Calculations on Co2Fe3 (C2/m) (-2.4% biaxial strain in the (001) plane) with PBEsol yield a mean atomic volume of 10.6 Å³ per atom.

Calculations on KNa2BiBr6 (R3) (-0.8% biaxial strain in the (0001) plane) with HSE06 yield a mean atomic volume of 34.4 Å³ per atom.

With PBEsol, we obtain for LaScAu2Ga2 (No. 12) a mean atomic volume of 20.5 Å³ per atom.

Calculations on Ca2MgSe3 (No. 71) with r2SCAN yield a directional harmonic mean hole mass ⟨1/mh*⟩⁻¹ of 0.465 m_e.

With r2SCAN+rVV10, we obtain for PdAg4Sn (No. 12) a N(E) within ~0.2 eV of EF of 0.298 states/eV per atom.

Calculations on Ba2Ca2SiGeS8 (No. 6) with r2SCAN+rVV10 (remark: doubtful: it includes the strain energy of another functional's geometry) yield a formation enthalpy of -1.81 eV/atom.

Calculations on Li3SbS4 (P-43m) (+1% biaxial strain in the (001) plane, other dimensions held) with LDA yield a calculated minimum direct band gap of 1.210 eV.

With r2SCAN-L, we obtain for GaAl3P3Sb (No. 8) (-1% uniaxial strain along [010]) a strain energy per atom of 0.158 meV atom⁻¹ and a uniaxial stress (+ tensile, − compressive) of -1.155 GPa.

Calculations on Cd2HgZn3Te6 (No. 156) with ωB97X yield a calculated bandgap energy of 5.28 eV.

Calculations on InAg (No. 194) with PBEsol yield a lowest ω_opt(Γ) (< 0 if imaginary) of 93.18 1/cm.

With AM05, we obtain for CaFeS2O8 (No. 12) a net spin moment of 0.33 μB/atom.

Calculations on Sn5GeSi3C3 (No. 8) (+1% biaxial strain in the (010) plane) with vdW-DF3-opt1 yield a N(E) within ~0.4 eV of EF of 0.127 states/eV per atom.

Calculations on Sn5SiP6 (No. 8) with LDA (remark: doubtful: it includes the strain energy of another functional's geometry) yield an energy of mixing ΔE_mix (reference states: SiP and SnP, both in space group R3m) of 19.01 meV atom⁻¹.

Calculations on AgCr4NiSe8 (No. 216) with OFR2 (remark: doubtful) yield a net spin moment of 0.68 μB/atom.

With Stillinger-Weber (force field), we obtain for CdZn3Se3Te (No. 156) a mean atomic volume of 25.2 Å³ per atom.

Calculations on Al7As2Sb5 (No. 160) with r2SCAN yield a lowest ω_opt(Γ) (< 0 if imaginary) of 33.03 1/cm, a Tr(κL)/3 at room temperature of 34.53 W/mK, a phonon thermal conductivity κph in the plane normal to c at room temperature of 37.84 W/mK, a lattice thermal conductivity in the c direction at room temperature of 27.91 W/mK and an isotopically pure lattice thermal conductivity κ_pure at room temperature, averaged over x, y and z of 35.41 W/mK.

With r2SCAN, we obtain for SnPb5C2 (I-4) a N(E) within ~0.4 eV of EF of 0.261 states/eV per atom and a maximum zone-centre vibrational frequency of the computational cell of 428.0 1/cm.

With vdW-DF2, we obtain for CsIS3 (No. 160) a mean atomic volume of 36.0 Å³ per atom.

With HSE06, we obtain for RbYSe2 (No. 166) (on the lattice of RbScSe2) a calculated minimum direct band gap of 3.307 eV.

With r2SCAN, we obtain for Nb (Im-3m) (-2% biaxial strain in the (001) plane) a mean atomic volume of 17.7 Å³ per atom. Experimentally, unstrained Nb (Im-3m) has a volume of 17.98 Å³/atom (diffraction).

Calculations on La2Al2S (No. 166) (on the lattice of La2Al2Se) with rSCAN yield a N(E) within ~0.2 eV of EF of 0.405 states/eV per atom.

With DD-RSH-CAM+SOC, we obtain for Fr2Cs3HBr4 (Cm) a calculated bandgap energy of 5.54 eV.

Calculations on titanium digermanide (No. 180) with PBEsol yield a mean atomic volume of 15.5 Å³ per atom. As measured, TiGe2 (Fddd) has a volume of 15.97 Å³/atom (diffraction).

With B3LYP, we obtain for rhombohedral molybdenum disulfide a calculated bandgap energy of 1.91 eV.

Calculations on Zr3SnH (No. 221) with PBEsol (remark: doubtful: the cell is unstable against strain in DFT) yield a stiffness matrix element C11 of 107.3 GPa, a stiffness matrix element C12 of 124.5 GPa and a stiffness matrix element C44 of 74.01 GPa.

Calculations on GaVO4 (Cmcm) with PBEsol (remark: without LO-TO splitting) yield a top zone-centre optical mode of 947 1/cm.

Calculations on AgCd2InS4 (No. 121) (at 6 GPa) with PBEsol yield a mean atomic volume of 22.4 Å³ per atom.

Calculations on scandium monogermanide (No. 63) (+1.6% biaxial strain in the (001) plane) with PET-MAD-S 1.6 (machine-learned potential) (remark: without LO-TO splitting) yield a top zone-centre optical mode of 256 1/cm.

Calculations on BaCaAs2 (No. 187) (+1% uniaxial strain along [1-100]) with mBJ yield a calculated minimum direct band gap of 1.106 eV.

Calculations on Mg2Co3Ga (No. 166) with PBEsol yield a mean atomic volume of 13.5 Å³ per atom.

Calculations on Cd3In2GaP3Se3 (No. 8) (+0.8% biaxial strain in the (010) plane) with DD-r2SCANH yield a calculated minimum direct band gap of 1.525 eV.

Calculations on NbPd4 (No. 87) with r2SCAN yield a mean atomic volume of 15.2 Å³ per atom.